Calculated properties

RhCoNi$_3$ in Imm2, no. 44
functional: r²SCAN+rVV10
net magnetic moment μ: 1.0 μB per atom

β-cobalt
functional: PBEsol
net magnetic moment μ: 1.6 μB per atom
expt.: saturation moment per atom 1.751 μB (β)

CdI2-type FeBr2 in P-3m1, sheet, 1 layer
functional: LDA (VWN)
net magnetic moment μ: 1.3 μB per atom

L10 NiFe in P4/mmm, (110) surface, 7.0 Å film
functional: PBEsol
net magnetic moment μ: 1.7 μB per atom

MoFeB in P-62m
functional: TPSS
net magnetic moment μ: 0.4 μB per atom

L12 MnNi$_3$ (111), 4.0-Å-thick slab
functional: PBE
net magnetic moment μ: 1.4 μB per atom

FeNi$_2$ in I4/mmm, no. 139
functional: PBE
net magnetic moment μ: 1.3 μB per atom
expt.: FeNi2 (alloy, Fm-3m): saturation moment per atom 1.444 μB (2 K, SQUID)

CoPd (10-10) in P6$_3$/mmc, no. 194, 6.9-Å-thick slab
functional: PBEsol
net magnetic moment μ: 1.1 μB per atom

Co$_3$Ru in Pm-3m, no. 221
functional: WC
net magnetic moment μ: 0.8 μB per atom

CrSb2 in Pnnm, (001) surface, 7.8 Å film
functional: PBEsol
remark: not the ground state
net magnetic moment μ: 1.1 μB per atom

CrMnTe2 in R3m
functional: LDA
net magnetic moment μ: 2.2 μB per atom

MnZn$_3$ in P6$_3$/mmc, no. 194
functional: PBE
net magnetic moment μ: 0.8 μB per atom